Computed values

Calculations on SnGeSi14 (P-42m) (+0.8% biaxial strain in the (001) plane) with HSE06@PBE yield a theoretical E_g of 0.8 eV.

With PBE, we obtain for MnZn3 (P4/mmm) (under biaxial strain of +2.25% in the (100) plane, other dimensions fixed) a theoretical E_g of 0.0 eV.

Calculations on GdYPt2Sn2 (R3m) with PBEsol yield a theoretical E_g of 0.0 eV.

Calculations on NbW2Si6 (C222) with PBEsol yield a theoretical E_g of 0.0 eV.

Calculations on ordered Mn3Al0.5Ga0.5C (Fm-3m) (FM) with PBE yield a theoretical E_g of 0.0 eV.

Calculations on TaVC2 (P-6m2) (at 3 GPa) with PBEsol+SOC yield a theoretical E_g of 0.0 eV.

With HSE06@PBE, we obtain for PbCdSeTe (R3m) a theoretical E_g of 0.5 eV.

With PBEsol+D3(BJ), we obtain for a sheet of In3Se2S a theoretical E_g of 1.5 eV.

With r2SCAN+rVV10, we obtain for MoSn2Te6 (C2/m) a theoretical E_g of 0.0 eV.

With LDA, we obtain for rutile VO2 (P42/mnm) (+1% uniaxial strain along [001]) a theoretical E_g of 0.0 eV. Experiment gives unstrained VO2 (monoclinic M1, P21/c) a band gap of 0.6 eV.

Calculations on CsRbSnCl6 (F-43m) with optB88-vdW yield a theoretical E_g of 1.9 eV.

With mBJ, we obtain for ordered Cd0.2Zn0.8S (P3m1) (-1% equibiaxial strain in (0001)) a theoretical E_g of 2.7 eV. Experimentally, Cd0.2Zn0.8S (alloy, F-43m) has a band gap of 3.25 eV (film, 190 nm, optical absorption).